DFT results

A sheet of In2SeS [R3m] (2 layers) was studied in PBE+D3(BJ) (remark: doubtful), where its ionisation energy equals 6.05 eV.

Within DFT-LDA, an isolated sheet of GeSSeSn [Pm] (4-layer slab) (remark: doubtful) is found to have an ionisation energy of 5.19 eV.

Within revPBE, the (11-20) AlAsGa2Sb2 surface [P3m1] (6.5 Å slab) is found to have an ionisation energy of 4.66 eV.

In experiments on TiO2 (P42/mnm), the ionisation energy is 7.67 eV (single crystal, (110) face, UPS work function plus XPS valence-band edge). Within GGA-PBE, the (100) rutile titanium dioxide surface [P42/mnm] (11.5 Å slab) is found to have an ionisation energy of 7.62 eV.

Within SCAN, the (11-20) surface of Al2BAs3 [P3m1] (7.7 Å film) is found to have an ionisation energy of 5.42 eV.

An isolated sheet of SeTeW [P-3m1] (1 monolayer) was studied in HSE06@PBE (remark: doubtful), where its ionisation energy equals 5.46 eV.

Experimentally, Cs2SnI6 (Fm-3m) has an ionisation energy of 5.92 eV (approximate value, X-ray photoelectron spectroscopy). the (111) cesium tin(IV) iodide double perovskite surface (13.9 Å slab) was studied in PBE+D3, where its ionisation energy equals 5.72 eV.

the (110) zinc-blende GeSn surface (hydrogen-terminated film, 6.5 Å thick) was studied in GGA-PBE, where its ionisation energy equals 4.62 eV.

A sheet of BN (under +1.6% of biaxial strain in its plane) was studied in GGA-PBEsol, where its ionisation energy equals 5.95 eV.

A sheet of Bi2Sb2Te5Se [Cm] (1 layer) was studied in PBE+D3(BJ) (remark: doubtful), where its ionisation energy equals 5.28 eV.

The (001) surface of orthorhombic NaTaO3 [Pnma] (8.3 Å film) was studied in GGA-PBE, where its ionisation energy equals 6.10 eV.

the (110) zinc-blende beryllium telluride surface (9.9 Å slab) was studied in revPBE, where its ionisation energy equals 5.29 eV.

When the (110) surface of ZnTe (F-43m) is measured, the ionisation energy is 5.76 eV ((110) face). Within GGA-PBE, the (110) surface of ZnTe [F-43m] (10.6 Å film) is found to have an ionisation energy of 5.02 eV.

the (010) BeS2SeZn2 surface [Imm2] (16.7 Å slab) was studied in GGA-PBE, where its ionisation energy equals 5.83 eV.

The (100) surface of BaCdSbF [P4/nmm] (7.0 Å film) was studied in HSE06@PBE, where its ionisation energy equals 3.54 eV.

In experiments on the (110) surface of InSb (F-43m), the ionisation energy is 4.84 eV (single crystal, (110) face, 1x1 surface). the (110) zinc-blende indium antimonide surface (13.8 Å slab) was studied in revPBE, where its ionisation energy equals 4.32 eV.